## GdKSiS4 [P21, monoclinic]
r²SCAN+rVV10 results
calculated electronic band gap: 2.98 eV

## CaFe2O4 (calcium ferrite) [Pmmn, orthorhombic]
HSE results
calculated electronic band gap: 2.49 eV
experiment: CaFe2O4 (Pnma): band gap = 1.9 eV (p-type)

## GaCd2AgSe4 [Pm, monoclinic]
HSE results
calculated electronic band gap: 0.00 eV
experiment: GaCd2AgSe4 (Pmn21): band gap = 1.7 eV (293 K, optical absorption edge)

## SrNiH4 [Cmcm]
r²SCAN results
calculated electronic band gap: 0.00 eV

## CaTi2SnO6 [Amm2]
r²SCAN results
calculated electronic band gap: 1.95 eV

## WAlCa2O6 [P21/c, monoclinic]
HSE results
calculated electronic band gap: 1.45 eV

## CrBiRbI6 [C2, monoclinic]
HSE results
calculated electronic band gap: 2.50 eV

## In7Ag4Ca3 [C2/m, monoclinic]
r²SCAN results
calculated electronic band gap: 0.00 eV